DFT results

CoPt3 (space group P-6m2, hexagonal) / LDA / density of states within about 0.4 eV of the Fermi level 1.227 states/eV per atom / spin polarisation near the Fermi level -39.52 % / largest spin moment on one atom 1.971 μB [observed: CoPt3 (Pm-3m): ordered moment 1.64 μB (for Co, polarized neutron diffraction)]
TiTa2W3 (space group P4/mmm, tetragonal) / HSE06 / density of states within about 0.4 eV of the Fermi level 0.881 states/eV per atom
VMoO5 (space group Cm), Se substituting for O (next to 1 Mo), 1 in 20 / GGA-PBEsol / density of states within about 0.4 eV of the Fermi level 0.336 states/eV per atom
In5NAs3Sb (space group R3m) / HSE06 / density of states within about 0.4 eV of the Fermi level 0.061 states/eV per atom
Ba2MgPtO6 (space group Fm-3m, cubic), Zn dopant on a Mg site, on 1 of 4 sublattice sites / GGA-PBEsol / density of states within about 0.4 eV of the Fermi level 0.630 states/eV per atom
trimanganese dinitride (space group P4/mmm, tetragonal), Fe dopant on a Mn site (5-fold site), on 1 of 24 sublattice sites / r²SCAN+rVV10 / density of states within about 0.4 eV of the Fermi level 0.330 states/eV per atom / spin polarisation near the Fermi level 8.18 % / net spin moment of the cell 0.551 μB / largest spin moment on one atom 3.565 μB
molybdenum mononitride (space group P6_3/mmc, hexagonal), Na dopant on a Mo site (site 1 of 2), 2.78% Na-doped / r²SCAN / density of states within about 0.4 eV of the Fermi level 0.379 states/eV per atom
Hf3GaC (space group Cmcm, orthorhombic), neutral interstitial Hf, 30-atom supercell / HSE12s / density of states within about 0.4 eV of the Fermi level 0.410 states/eV per atom
Ba3Mg2In7 (space group C2/m) / r²SCAN+SOC / density of states within about 0.4 eV of the Fermi level 0.431 states/eV per atom
La2BiO2 (space group I4/mmm, tetragonal), F dopant on an O site, on 1 of 10 sublattice sites / r²SCAN+D3(BJ) / density of states within about 0.4 eV of the Fermi level 0.172 states/eV per atom
IrRh4Al5 (space group P4/mmm, tetragonal), neutral Al monovacancy (site 2 of 3), 40-atom supercell / r²SCAN+SOC / density of states within about 0.4 eV of the Fermi level 0.193 states/eV per atom
hexagonal Mn3Sn (space group P6_3/mmc, hexagonal), Ge dopant on a Sn site, on 1 of 6 sublattice sites / r²SCAN / density of states within about 0.4 eV of the Fermi level 0.743 states/eV per atom / spin polarisation near the Fermi level -46.73 % / net spin moment of the cell 67 μB / largest spin moment on one atom 3.819 μB